Computed values

With SevenNet-l3i5 (machine-learned potential), we obtain for Ba1 In4 O7 (space group Pmmn, No. 59) a mean atomic volume of 16.8 Å³/atom.
With PET-MAD-S 1.6+D3(BJ) (machine-learned potential), we obtain for corundum-type In2O3 (space group R-3c) (-3% uniaxial strain along [1-100]) a mean atomic volume of 12.5 Å³/atom. Experiment gives unstrained In2O3 (R-3c) a volume of 12.61 Å³/atom (diffraction).
Calculations on Cu1 Fe1 Ir1 Zn1 (space group F-43m, No. 216) with PBEsol yield a mean atomic volume of 12.7 Å³/atom.
Calculations on Al5 Ni1 Ta1 Ti1 (space group P2, No. 3) with PET-OMat-S (machine-learned potential) yield a mean atomic volume of 15.3 Å³/atom.